{"formula": "tetragonal intermetallic Mn2PdAl3", "sg": "P4/mmm", "xc": "DFT-r2SCAN", "E_form [eV/atom]": -0.50}
{"formula": "monoclinic calcium manganese rhodium oxide Ca2MnRhO6", "sg": "C2/m", "xc": "r2SCAN+U", "E_form [eV/atom]": -2.22}
{"formula": "Heusler Co2MnGa", "xc": "DFT-r2SCAN", "E_form [eV/atom]": -0.22, "expt.": "formation enthalpy -120 kJ/mol (powder, 298 K, high-temperature direct synthesis calorimetry)"}
{"formula": "monoclinic platinum gallium sulfide PtGaS", "sg": "P2_1", "xc": "DFT-r2SCAN", "E_form [eV/atom]": -0.58}